{"formula": "Hf3ZrZn2N2", "sg": "Cm", "xc": "HSE06 hybrid DFT", "cell volume per atom [A^3/atom]": 15.7}
{"formula": "AgTi2ZrN", "sg": "P4/mmm", "xc": "DFT (PBEsol)", "cell volume per atom [A^3/atom]": 15.0}
{"formula": "LaZnSi", "sg": "P-6m2", "xc": "r2SCAN-L", "cell volume per atom [A^3/atom]": 22.4}
{"formula": "Zn4SSeTe2", "sg": "Cm", "case": "+3% uniaxial strain along [010]", "xc": "PET-OMat-S (machine-learned potential)", "cell volume per atom [A^3/atom]": 26.0}
{"formula": "SnZr2Se5Te", "sg": "Cm", "xc": "r2SCAN+D3(BJ)", "cell volume per atom [A^3/atom]": 27.3}
{"formula": "Al3GaN4", "sg": "C2/m", "xc": "DFT (PBEsol)", "cell volume per atom [A^3/atom]": 8.6}
{"formula": "hafnium(IV) chloride (HfCl4)", "sg": "I-42m", "xc": "vdW-DF-cx", "cell volume per atom [A^3/atom]": 31.2, "measured": "HfCl4 (P2/c): volume = 27.35 Å³/atom (diffraction)"}
{"formula": "Hg4MgSeTe4", "sg": "Imm2", "case": "at a pressure of 1 GPa", "xc": "DFT (PBEsol)", "cell volume per atom [A^3/atom]": 32.1}
{"formula": "Cr2La2O3Se2", "sg": "I4/mmm", "xc": "r2SCAN meta-GGA", "remark": "not the ground state", "cell volume per atom [A^3/atom]": 17.6}
{"formula": "Al3CuTi2", "sg": "R-3m", "case": "(11-20) biaxial strain, ε = +1.5%", "xc": "HSE06 hybrid DFT", "cell volume per atom [A^3/atom]": 15.5}
{"formula": "RhNbBaAs2", "sg": "I-4m2", "xc": "r2SCAN meta-GGA", "cell volume per atom [A^3/atom]": 22.8}
{"formula": "Mo3Nb", "sg": "Fm-3m", "xc": "WC", "cell volume per atom [A^3/atom]": 15.8}
{"formula": "Al2PtHf6", "sg": "P-62m", "case": "at a pressure of 4 GPa", "xc": "OFR2", "cell volume per atom [A^3/atom]": 19.2}
{"formula": "ZrTiPd", "sg": "P4/nmm", "case": "+0.8% biaxial strain in the (001) plane", "xc": "EAM (force field)", "remark": "doubtful: it relaxed to a cell whose proportions differ from the given one's by over 8%", "cell volume per atom [A^3/atom]": 19.0}
{"formula": "TlAuMg4", "sg": "I422", "xc": "r2SCAN+rVV10", "cell volume per atom [A^3/atom]": 21.9}
{"formula": "ZrHfO", "sg": "P3m1", "xc": "r2SCAN meta-GGA", "cell volume per atom [A^3/atom]": 15.7}